Calculated properties

| Compound | Space group | Case | Functional | Remark | Result | observed |
|---|---|---|---|---|---|---|
| AuTlS2 | P4/mbm | (100) slab, 7.4 Å film | DFT-PBEsol | - | calculated lowest direct bandgap 0.785 eV | - |
| CaBiS2Br | C2/m | (010) slab, 6.0 Å film | HSE12 | - | calculated lowest direct bandgap 2.714 eV | - |
| AgHg2InS4 | Cm | (010) surface, 4.1 Å film | HSEsol | - | calculated lowest direct bandgap 2.851 eV | - |
| elemental silicon | P2_1/m | (100) slab, 14.2 Å film, hydrogen-capped | DFT-HSE06 | - | calculated lowest direct bandgap 1.454 eV; surface formation energy with respect to the bulk and H2 molecules 0.077 J m⁻² | bulk Si (Fd-3m): smallest direct gap = 3.43 eV (0 K, at zone centre) |
| BaBePH | P3m1 | (11-20) slab, 9.9 Å film | DFT-r2SCAN | - | calculated lowest direct bandgap 1.885 eV | - |
| barium hexafluoroplumbate(IV) | R-3 | - | sX-LDA | - | calculated lowest direct bandgap 5.571 eV | - |
| Tl3OAt | P6_3/mmc | (10-10) slab, 12.4 Å film | DFT-r2SCAN | - | calculated lowest direct bandgap 1.910 eV | - |
| BiSbSe3 | Pmn2_1 | two-dimensional crystal, 2 layers | DFT (LDA) | - | calculated lowest direct bandgap 0.849 eV | - |
| GaAlS2Se | Cm | (010) slab, 9.3 Å film | HISS | doubtful: the cells may differ in a second way, such as a distortion that only some of them made, so their differences needn't come from the stated change | calculated lowest direct bandgap 3.702 eV | - |
| Sr2V2O7 | C2/m | (110) surface, 5.9 Å film | DFT-HSE06 | - | calculated lowest direct bandgap 5.006 eV | bulk Sr2V2O7 (P-1): band gap = 2.97 eV (powder, UV-visible absorption edge) |
| HgSbTeI | Cm | (010) slab, 4.2 Å film | DFT-HSE06 | - | calculated lowest direct bandgap 2.465 eV | - |
| YWN3 | Ama2 | - | HSE12 | - | calculated lowest direct bandgap 3.075 eV | - |